Calculated properties

DFT (LDA) run on Ba2HfCrO6 (#123) finished: net moment = 0.20 μB per atom
DFT-PBE run on ZrVN2 (#47), shear strain of +1.12% between the [001] and [010] directions finished: net moment = 0.00 μB per atom
DFT (LDA) run on Fe3Se4 (triiron tetraselenide) (#12), magnetic ordering: ferromagnetic finished: net moment = 0.34 μB per atom [experiment: Fe3Se4 (C2/m): saturation moment per atom 0.1286 μB (powder, experimental value quoted from Lambert-Andron 1969)]
DFT (LDA) run on ZrReS2Te2 (#187) finished: net moment = 0.04 μB per atom